First-principles data

crystal, space group, theory, remark, highest zone-center phonon frequency [cm⁻¹], experimental value
Ba₂Te₂S₅, "P1̄, #2", r2SCAN+rVV10, has imaginary modes; without LO-TO splitting, 342, -
Mo₂Cu₃O₉, "P1̄, #2", DFT (r2SCAN), without LO-TO splitting, 956, -
CsAuTe, Pmma, r2SCAN+rVV10, without LO-TO splitting, 199, -
Pb2UTeO8, P21/c, DFT (r2SCAN), without LO-TO splitting, 782, -
Pr2O3, Ia-3, DFT (r2SCAN), without LO-TO splitting, 538, "Pr2O3 (P-3m1): highest zone-centre phonon = 413 cm⁻¹ (single crystal, Raman spectroscopy)"
C4H8CaO10P2, P2/c, r2SCAN+rVV10, has imaginary modes; without LO-TO splitting, 3134, -
Y5Co2O12, P1, r2SCAN+U, without LO-TO splitting, 665, -
ZrGeTe3Se, Cmc21, r2SCAN+rVV10, without LO-TO splitting, 249, -
WFe₂Ba₃O₉, "P6₃mc, #186", r2SCAN+U, without LO-TO splitting, 805, -
ZnH4C4O4, C2, DFT (r2SCAN), without LO-TO splitting, 3106, -
Ge₂O₃, "R3̄, #148", r2SCAN+rVV10, without LO-TO splitting, 719, -
ZnF₆, "P1̄, #2", r2SCAN+rVV10, without LO-TO splitting, 815, -
W3O6(P2O7), P21/m, r2SCAN+U, has imaginary modes; without LO-TO splitting, 1190, -
KCu₂S₂O₁₀H₂, "C2/m, #12", DFT (r2SCAN), without LO-TO splitting, 3618, -
ScAsO₃, "R3m, #160", DFT (r2SCAN), without LO-TO splitting, 750, -
AlGaMgTeSe₃, "P1, #1", r2SCAN+rVV10, without LO-TO splitting, 360, -